Simulation summary

| Crystal | Symmetry | System | observed | Theory | Result |
|---|---|---|---|---|---|
| BeGeN2 | Pmc2_1, #26 | temperature: 300 | - | r2SCAN | lattice thermal conductivity along [001] at 300 K obtained by solving the BTE with r2SCAN force constants 68.38 W/m·K |
| NaBaTaNbO5N | P4mm, #99 | - | - | r2SCAN+rVV10 | bulk modulus B_0 153 GPa |
| chalcopyrite CuBTe2 | - | temperature: 900, bands: hse06, carriers: electrons, doping: 19 | - | r2SCAN's bands fitted to HSE06's (with spin-orbit coupling) | E_CBM − E_VBM of the bands used (HSE06+SOC) 1.61 eV |
| CdI | R3m, #160 | - | - | a fit to the RPA's screening (on r2SCAN's bands) | screening wavenumber 1.14 Å⁻¹ |
| TmBiO3 | R-3 | carriers: electrons | - | PBEsol, with HSE06's band energies | best-axis electron mobility from a full-matrix-element calculation 68 cm²/Vs; μ_n in the basal plane of a hexagonal, trigonal or tetragonal structure 24 cm²/Vs; electron mobility along the c axis 68 cm²/Vs; electron mobility weighted by the density-of-states effective mass to the power 3/2 30 cm²/Vs; electron transport relaxation time τ_e 16 fs; n-type Seebeck coefficient magnitude predicted by that model for 10¹⁸ carriers/cm³ 420 uV/K |
| pyrochlore Y2Pt2O7 | - | - | - | r2SCAN | calculated band-gap energy 1.82 eV |
| CoHf3Ti3TaO16 | P1, #1 | - | - | r2SCAN+rVV10 | enthalpy of formation -3.27 eV/atom |
| BeAl2Se4 | Fd-3m, #227 | - | - | PBEsol | pressure coefficient of the highest zone-center phonon frequency 8.41 cm⁻¹ per GPa; mode Grüneisen parameter of the highest-frequency zone-center phonon 1.42; pressure coefficient of the highest-frequency Raman mode 11.72 cm⁻¹ per GPa; lowest Grüneisen coefficient of Brillouin-zone-centre vibrations with frequencies exceeding 50 cm⁻¹ -0.49; bulk modulus under hydrostatic pressure 78 GPa; frequency of the highest optical mode at q = 0 neglecting LO–TO splitting 461 1/cm |
| Tl2HfF6 | P-3m1, #164 | - | - | r2SCAN+rVV10 | average volume per atom 16.6 Å^3/atom |
| BeTiN2 | Pna21 | - | - | r2SCAN | net magnetic moment μ 0.00 μ_B/atom |
| Rb3KLi2Fe2F12(01-12) | R3m, #160 | - | - | r2SCAN | surface energy σ 0.33 J/m2 |
| marcasite iron ditelluride | - | - | band gap 0.35 eV (electrical transport) | HSE06 | calculated band-gap energy 1.09 eV |
| Al3BC | P6_3/mmc, #194 | - | - | HSE06 | average volume per atom 12.5 Å^3/atom |
| Sr4Sb2Se | Cc, #9 | - | - | HSE06 | calculated band-gap energy 1.74 eV |
| BaLa2ZnO5 | I4/mcm, #140 | - | - | r2SCAN | density 6.74 g/cm³; E_compound − E_competing phases -18 meV per atom; cohesive energy 5.91 eV/atom |
| Ge2Te3 | P-31m, #162 | carriers: holes, per-atom: 0.1 | - | r2SCAN | r2SCAN T_c for p-type doping of 0.1 holes per atom 4.1 K; superconducting critical temperature T_c at a hole doping of 0.1 per atom (anisotropic theory, r2SCAN) 4.4 K; r2SCAN electron-phonon coupling constant λ at a doping of 0.1 holes per atom 1.17; logarithmic average phonon frequency ω_log at 0.1 holes per atom in r2SCAN 4.1 meV |